Simulation summary

## InGa2AlP4 (Pm), +1% uniaxial strain along [001]
PBE results
mean atomic volume: 22.3 A^3/atom

## K₂MgHfO₄ (potassium magnesium hafnium oxide) (C2/m, No. 12)
PET-OMat-S (machine-learned potential) results
mean atomic volume: 13.9 A^3/atom

## ordered InSe₀.₂₅S₀.₇₅ (P1, No. 1), ε_biax = +0.75% in the (001) plane
r2SCAN+D3(BJ) results
mean atomic volume: 24.9 A^3/atom

## WMoS4 (P-6m2), +2.4% uniaxial strain along [11-20]
PET-OMAD-S+D3(BJ) (machine-learned potential) results
mean atomic volume: 16.6 A^3/atom

## NbSnS3Se (P3m1)
PBE+D3(BJ) results
mean atomic volume: 21.3 A^3/atom

## ordered Sn₀.₈₇₅Ge₀.₁₂₅O (Cm, No. 8)
rev-vdW-DF2 results
mean atomic volume: 17.6 A^3/atom

## intermetallic WRu₂Al (Fm3̄m, No. 225)
r2SCAN results
mean atomic volume: 14.1 A^3/atom

## AlInGa₄P₄As₂ (Cm, No. 8), ε_biax = -1% in the (100) plane
PBEsol results
mean atomic volume: 21.4 A^3/atom

## ScGa3N4 (Pm-3m)
SevenNet-0 (machine-learned potential) results
mean atomic volume: 10.3 A^3/atom

## Nb (Fm3̄m, No. 225)
AM05 results
mean atomic volume: 18.0 A^3/atom
measured: Nb (Im-3m): volume 18.56 Å³/atom (diffraction)

## ordered Al₀.₂₅Ga₀.₇₅N (Pm3̄m, No. 221)
SevenNet-0 (machine-learned potential) results
mean atomic volume: 9.4 A^3/atom

## GeSi₂N₄ (Imma, No. 74), ε_biax = -1.6% in the (001) plane
MACE-MPA-0 (machine-learned potential) results
mean atomic volume: 8.8 A^3/atom